Computed values

formula, space group, case, experiment, theory, remark, result
NbInO4, P21/c, -, -, vdW-DF, -, calculated lowest direct bandgap 2.355 eV
ZnHgSSe, R3m, at 4 GPa, -, SevenNet-l3i5+D3(BJ) (machine-learned potential), without LO-TO splitting, highest Γ-point phonon frequency 300 1/cm
NiPtTa2Si2, P21/m, -, -, PBEsol, -, electronic density of states near the Fermi level (within about 0.4 eV) 0.451 states/eV per atom
MgAl, R-3m, -, -, PBEsol, -, electronic density of states near the Fermi level (within about 0.4 eV) 0.425 states/eV per atom
Co4GeSi3, P21, +2.4% uniaxial strain along [010], -, r²SCAN, -, unit-cell parameter a 5.255 Å; b lattice parameter 6.142 Å; c lattice constant 5.852 Å; density ρ 6.903 g cm⁻³; average distance from each atom to its closest neighbor 2.283 Å; shortest center-to-vertex distance in the Co coordination polyhedron 2.271 Å
Ti2NbHfO8, Cm, -, -, SevenNet-l3i5 (machine-learned potential), -, formation energy from the elements -2.98 eV atom⁻¹
NbTaCN, P3m1, at 5 GPa, -, WC, -, calculated band-gap energy 0.00 eV
γ-CuI, -, -, -, PET-OMat-S (machine-learned potential), doubtful: it includes the strain energy of another functional's geometry, ΔE relative to the WZ phase 0.64 meV atom⁻¹
PbHfSrBaO6, Pmm2, -, -, vdW-DF2, -, formation energy from the elements -2.83 eV atom⁻¹
SnTiBa2O6, P4/mmm, +2.4% biaxial strain in the (001) plane, -, SCAN, -, strain energy per atom 15.16 meV atom⁻¹; mean in-plane normal stress in the tension-positive convention 7.420 GPa
MoNb7N8, Pmm2, "+2.4% biaxial strain in the (010) plane, other dimensions held", -, PBEsol, -, electronic density of states near the Fermi level (within about 0.4 eV) 0.265 states/eV per atom; strain energy per atom 29.07 meV atom⁻¹; mean in-plane normal stress in the tension-positive convention 18.04 GPa
PbCs2GeI6, P4/mmm, -, -, PET-OMat-S (machine-learned potential), -, formation energy from the elements -1.03 eV atom⁻¹
In2Al2AsSb3, Imm2, at 0.5 GPa, -, r²SCAN, -, unit-cell parameter a 5.699 Å; b lattice parameter 5.801 Å; c lattice constant 11.99 Å; density ρ 6.064 g cm⁻³; average distance from each atom to its closest neighbor 2.746 Å; shortest center-to-vertex distance in the Sb coordination polyhedron 2.760 Å
alpha-BiI, C2/m, -, "band gap 0.17 eV (roughly, a direct gap, at 80 K, by angle-resolved photoemission, on a single crystal)", rev-vdW-DF2, -, calculated band-gap energy 0.53 eV
epsilon-Bi2O3, -, +0.5% biaxial strain in the (100) plane, "Bi2O3 (Pccn): a = 4.955, b = 12.73, c = 5.585 Å (293 K, diffraction, on the paper's own axes); unstrained Bi2O3 (α, P21/c): density 9.39 g/cm³", PBEsol, -, unit-cell parameter a 4.908 Å; b lattice parameter 12.70 Å; c lattice constant 5.623 Å; density ρ 8.829 g cm⁻³; average distance from each atom to its closest neighbor 2.130 Å; shortest center-to-vertex distance in the Bi coordination polyhedron 2.111 Å
In3NPAs, P3m1, -, -, LDA, -, mean atomic volume 22.3 Å3/atom
Fe3NiN, Pm-3m, -, -, LDA, doubtful, mean atomic volume 9.6 Å3/atom
Zr2CaSr2O7, I4mm, -, -, PBE, -, electron band mass 0.54 mₑ
TaSbV2O10, P4, -0.8% biaxial strain in the (001) plane, -, PBEsol, -, calculated band-gap energy 1.54 eV
AlCuO2, P4mm, -, "AlCuO2 (delafossite, R-3m): highest zone-centre phonon 767 cm⁻¹ (powder, Raman spectroscopy)", AM05, doubtful; without LO-TO splitting, highest Γ-point phonon frequency 842 1/cm
half-Heusler PtTiGe, -, +1% biaxial strain in the (111) plane, -, HSE06, -, calculated band-gap energy 1.54 eV
SnHfSe2Te2, -, sheet, -, HSEsol, -, calculated band-gap energy 0.00 eV
Zr3CN2, C2/m, -, -, r²SCAN, -, formation energy from the elements -1.73 eV atom⁻¹
Sn2Pb2S2TeSe, Pmm2, +3% biaxial strain in the (001) plane, -, PBE, -, strain energy per atom 11.70 meV atom⁻¹; mean in-plane normal stress in the tension-positive convention 2.027 GPa